compound & symmetry & case & functional & remark & result & expt. \\
\hline
V2NbTa2C5 & Immm & (001) slab, 7.7 Å thick film & DFT-PBEsol & - & computed band gap 0.00 eV & - \\
Na4MnNiCl8 & P2/m & - & revPBE & - & computed band gap 0.65 eV & - \\
ordered AlSe0.5S0.5 & P-6m2 & neutral selenium monovacancy, 32-site supercell & PBE+D3(BJ) & - & mean outward shift of the defect site's first shell of neighbours -0.254 Å; largest shift of a host atom 0.267 Å & - \\
ZnHgTe2 & R3m & (11-20) surface, 9.0 Å film & PBE+U & doubtful: it includes the strain energy of another functional's geometry & surface energy 0.14 J/m² & - \\
Ta2NbC3 & Immm & (001) slab, 9.5 Å thick film & RPBE & - & density of states within about 0.2 eV of the Fermi level 0.378 states/eV per atom & - \\
Pt3Au2Cu & C2/m & - & MACE-MPA-0 (machine-learned potential) & without LO-TO splitting & highest zone-center phonon frequency 186 cm⁻¹ & - \\
Al3PAs2 & P3m1 & neutral arsenic monovacancy (site 2 of 2), 54-site supercell & DFT-r2SCAN & doubtful: the moment doesn't fit the electron count, so bands are partly filled on this k-mesh & net spin moment of the cell 0.750 μB; largest spin moment on one atom 0.071 μB & - \\
sudovikovite (PtSe2) & - & free-standing 2D crystal, number of layers: 3 & DFT (LDA) & - & cleavage energy 0.43 J/m² & - \\
LaAu & Cmcm & (010) slab, 17.0 Å thick film & revPBE & - & work function 1.72 eV & - \\
thortveitite-type In2Ge2O7 & C2/m & (110) slab, 15.7 Å thick film & DFT-r2SCAN & - & ionization potential 7.71 eV & - \\
rhombohedral BiFeO3 & R3c & - & DFT-r2SCAN & - & largest spin moment on one atom 3.968 μB & ordered moment 4.11 μB (rhombohedrally distorted perovskite, single crystal, for Fe) \\
ordered Ta0.5Nb0.5WSi4 & Cmm2 & (010) slab, 4.0 Å thick film & DFT-PBEsol & - & mean distance to the nearest neighbour 2.491 Å; distance between the film's outermost nuclei 2.486 Å; shortest distance between two atoms 2.440 Å & - \\
B4 ZnO & - & zinc-site gallium, x_Ga = 5.56% & DFT-PBE & - & computed widest gap near the Fermi level 0.635 eV; computed gap between filled and empty levels 0.000 eV & undoped ZnO (P63mc): band gap 3.2 eV (300 K) \\
ordered AlP0.5As0.5 & R3m & aluminum-site magnesium (next to 3 As and 1 P), 1/14 substitution & PET-MAD-S 1.6 (machine-learned potential) & - & substitution energy 0.75 eV & - \\
In2GaSb3 & P3m1 & indium-site tin (site 2 of 2), 1/8 substitution & DFT-PBEsol & - & substitution energy 0.57 eV & - \\
ordered HfTa0.5Nb0.5C2 & P2/m & neutral tantalum monovacancy, relative to the pure elements, supercell of 32 atoms & DFT-PBEsol & - & formation energy 6.86 eV & - \\
ordered Hf0.6Zr0.4N & C2/m & neutral hafnium antisite on the zirconium site, 30-site supercell & DFT-PBE & - & mean outward shift of the defect site's first shell of neighbours -0.044 Å; largest shift of a host atom 0.049 Å & - \\
Heusler ScCu2In & - & indium-site aluminum, 1/8 substitution & DFT-r2SCAN & doubtful & substitution energy -0.34 eV & - \\
rock-salt SnSe & - & (110) slab, 14.7 Å thick film & WC & - & work function 4.09 eV & SnSe (Pnma): work function 3.9 eV \\
BN & P-6m2 & - & rev-vdW-DF2 & - & volume 8.8 Å³ per atom & BN (F-43m): volume 5.91 Å³/atom (diffraction) \\
beta-Sn3N4 & - & (0001) slab, 5.2 Å thick film & DFT-PBEsol & - & surface energy 1.72 J/m² & - \\
TaNb2C3 & Immm & - & MACE-MPA-0 (machine-learned potential) & - & lowest optical phonon at the zone centre (negative if imaginary) 117.5 cm⁻¹ & - \\
ThGa2 & P6/mmm & gallium-site lead, (0001)-oriented, in-plane biaxial strain of -0.75%, 1 of 16 sites doped & PET-MAD-S 1.6 (machine-learned potential) & - & substitution energy 1.54 eV & - \\
Ge2SSe & P21/m & Al substituting for Ge (next to 2 S and 1 Se), 1 in 16 & DFT (LDA) & - & net spin moment of the cell 1 μB; largest spin moment on one atom 0.447 μB & - \\